Within r2SCAN, the (0001) facet of K4CdP2 (R-3m) is found to have a surface energy of 0.19 J m-2.
Within HSE06, AgZn3GaS5 (P1) is found to have a static dielectric constant ε_0 of 8.4.
Within r2SCAN with the gap of HSE06, with independent particles, Mg3IrO6 (R-3) is found to have an imaginary part of the film's refractive index at 248 nm of 0.29 and a n_film(248 nm) of 1.34.
Within r2SCAN, Heusler ScCu2Al is found to have an electrical resistivity of a square nanowire 8 nm wide at room temperature (r2SCAN, with any SOC correction) of 22.3 μΩ·cm, an electron Drude lifetime τ_D at room temperature from r2SCAN, with spin–orbit correction if any of 13.6 fs, a phonon-limited electrical resistivity at 77 K from the Ziman formula of 2.18 μΩ·cm, a plasma frequency ω_p (r²SCAN, with any spin-orbit correction) of 5.16 eV, a (1/ρ)(dρ/dT) of the phonon-limited resistivity at room temperature in r2SCAN with any SOC correction of 0.366 % per K and a r2SCAN electrical resistivity anisotropy ratio (max/min, including any SOC correction) of 1.00.
Within PBEsol, Zr2Ni (I4/mcm) is found to have an E_f of -0.35 eV atom⁻¹. Measurements on it find a formation enthalpy of -93.5 kJ/mol (by direct synthesis calorimetry).
lead hexathiohypodiphosphate (Pb2P2S6) (P2_1/c) was studied in r2SCAN+rVV10, where its r2SCAN phonon thermal conductivity in the a direction at room temperature from Boltzmann transport theory equals 0.61 W m-1 K-1, its lattice thermal cond. κ_latt ∥ b (T = 300 K, r2SCAN, Boltzmann eq.) equals 0.59 W m-1 K-1, its r2SCAN BTE lattice thermal conductivity along c at room temperature equals 0.69 W m-1 K-1, its Λ at κ_cum/κ_L = 0.5 (r2SCAN phonon BTE, 300 K) equals 21.3 nm, its directionally averaged lattice thermal conductivity κ_l at room temperature for a monoisotopic composition (Peierls–Boltzmann equation, r2SCAN) equals 0.62 W m-1 K-1 and its Γ_4ph/Γ_total of heat-carrying phonons at room temperature (r2SCAN, BTE) equals 21.5 %.
MgGa2SiN4 (I-42m) was studied in DD-RSH-CAM with spin-orbit coupling, where its computed bandgap difference (lowest direct − fundamental, DD-RSH-CAM) equals 0.17 eV.
Within r2SCAN+rVV10, BiHg2I2 (P21/c) is found to have a net magnetic moment μ of 0.00 Bohr magnetons per atom.